Calculated properties

At the PBE+D3(BJ) level, P at a substitutional site (P_{C}) in diamond (carbon) (1 in 54) shows a calculated largest eigenvalue gap in the neighborhood of the Fermi level of 3.795 eV and a calculated HOMO-LUMO energy gap ΔE_HL of 0.000 eV. Experimentally, undoped C (diamond, Fd-3m) has a band gap of 5.5 eV (298 K).

According to rev-vdW-DF2, molybdenum sulfide selenide (P-3m1) has a calculated largest eigenvalue gap in the neighborhood of the Fermi level of 0.669 eV and a calculated HOMO-LUMO energy gap ΔE_HL of 0.669 eV. In experiments on MoSeS (P3m1), the optical gap is 1.68 eV (film, 1 layer, photoluminescence).

At the DFT (PBE) level, a neutral S-site vacancy (V_{S}) (site 10 of 12) in ZrHf3Ca4S12 (Pm) (40-atom cell) (remark: doubtful: the moment doesn't fit the electron count, so bands are partly filled on this k-mesh) shows a calculated largest eigenvalue gap in the neighborhood of the Fermi level of 0.489 eV and a calculated HOMO-LUMO energy gap ΔE_HL of 0.000 eV.

According to HSE06@PBE, a neutral O-site vacancy (V_{O}) in tetragonal hafnium oxide (under +3% of biaxial strain in the (001) plane, 24-atom cell) has a calculated largest eigenvalue gap in the neighborhood of the Fermi level of 3.389 eV and a calculated HOMO-LUMO energy gap ΔE_HL of 2.142 eV. When HfO2 (phase not stated) is measured, the band gap is 6.0 eV (gate oxide).

According to HSEsol, Pt2Ti2GeSi (P-4m2) has a calculated largest eigenvalue gap in the neighborhood of the Fermi level of 1.619 eV and a calculated HOMO-LUMO energy gap ΔE_HL of 1.619 eV.

According to r²SCAN+rVV10, neutral Sb on the As site (Sb_{As}) (site 1 of 4) in Ga3As2Sb (Cm) (36-atom cell) has a calculated largest eigenvalue gap in the neighborhood of the Fermi level of 0.509 eV and a calculated HOMO-LUMO energy gap ΔE_HL of 0.509 eV.

According to PBE+D3, a neutral Al-site vacancy (V_{Al}) (site 3 of 4) in AlInP2 (R3m) (48-atom cell) (remark: doubtful: the moment doesn't fit the electron count, so bands are partly filled on this k-mesh) has a calculated largest eigenvalue gap in the neighborhood of the Fermi level of 0.871 eV and a calculated HOMO-LUMO energy gap ΔE_HL of 0.000 eV. When In0.5Al0.5P (zincblende random alloy, F-43m) is measured, the smallest direct gap is 2.6 eV (film, low-temperature optical absorption).

According to DFT-LDA, Sn replacing Bi (Sn_{Bi}) in rhombohedral AlBiO3 (R3c) (1 in 8) has a calculated largest eigenvalue gap in the neighborhood of the Fermi level of 1.158 eV and a calculated HOMO-LUMO energy gap ΔE_HL of 0.255 eV.